formula, symmetry, method, remark, cell volume per atom [Å3/atom], measured
double perovskite Ba2MgMoO6, -, WC, -, 13.1, -
Cu3AsSe4, "Pmn21, orthorhombic", SevenNet-0 (machine-learned potential), -, 22.1, -
ordered Hg0.75Zn0.25Te, "I-42m, tetragonal", GGA-PBEsol, -, 32.7, -
LaCo4B4, "P42/n, tetragonal", MACE-MPA-0 (machine-learned potential), -, 10.6, -
Ni9PbGe2, P-3m1, PET-OMat-S (machine-learned potential), -, 12.2, -
WHfTiS6, P312, OFR2, doubtful, 19.2, -
Yb2Pd5Pt, I4/mmm, OFR2, -, 16.0, -
FrAgF5, C2/m, r²SCAN, -, 18.6, -
Sc4As3Se, "Pm-3m, cubic", MACE-MPA-0 (machine-learned potential), -, 20.5, -
CaPdTeO6, "P312, trigonal", SevenNet-l3i5 (machine-learned potential), -, 13.6, -
AgCrO3F, "C2/m, monoclinic", PET-OMat-S+D3(BJ) (machine-learned potential), -, 14.8, -
Nb4Co2Ag, "Cmmm, orthorhombic", HSE, -, 15.3, -
NbSnS2Se2, "C2/m, monoclinic", rVV10, -, 23.1, -
Ni5Co2Cu4, "Cm, monoclinic", GGA-PBEsol, -, 10.7, -
Zn3SiGe2C3S3, "P31m, trigonal", DFT-LDA, -, 14.2, -
Mg2Ta2O7, "P-1, triclinic", MACE-MPA-0 (machine-learned potential), -, 13.1, -
Ga3Al2N2P3, I-4m2, MACE-MPA-0 (machine-learned potential), -, 16.3, -
Ba3HfZr2P6, "C2/m, monoclinic", PET-OMat-S (machine-learned potential), -, 25.0, -
CsCaHClF, "Pmmm, orthorhombic", MS0, -, 24.4, -
chalcopyrite zinc germanium diphosphide, "I-42d, tetragonal", optB88-vdW, -, 20.8, volume 20.05 Å³/atom (diffraction)
tetragonal germanium disulphide, "I-42d, tetragonal", BLYP, -, 27.9, volume 22.88 Å³/atom (diffraction)
Ti6Ni3AgAl2, "I4mm, tetragonal", MACE-MPA-0 (machine-learned potential), -, 15.0, -
CaAu2GeS4, "I222, orthorhombic", r²SCAN, -, 24.0, -
ordered AlTe0.75S0.25, "Pm-3m, cubic", r²SCAN, -, 23.2, -
V3Pt5, "Amm2, orthorhombic", MACE-MPA-0 (machine-learned potential), -, 14.6, -
InAl3AsSb3, "Pm, monoclinic", SevenNet-0 (machine-learned potential), -, 29.8, -
Y2PtGa2, "C2/m, monoclinic", r²SCAN, -, 21.4, -
Ni4AgPdSn8, C2/m, r²SCAN, -, 19.4, -
CdSnSeTe, R3m, rev-vdW-DF2, -, 33.6, -
BaBiAgSSe2, "Cmcm, orthorhombic", PET-OMAD-S+D3(BJ) (machine-learned potential), -, 24.5, -
BaAg2SnS2Se2, C2, r²SCAN, -, 27.0, -
Ca2BN2F, "Pnma, orthorhombic", r2SCAN+D4, -, 13.7, volume 13.91 Å³/atom (diffraction)